Computed values

[PBE+D4] CuS [P4_2/mmc]: volume per atom = 17.7 A^3/atom; vs experiment: CuS (P63/mmc): volume 16.97 Å³/atom (diffraction)
[PET-OMat-S (machine-learned potential)] ZrNF [F-43m], +0.5% uniaxial strain along [001]: volume per atom = 11.8 A^3/atom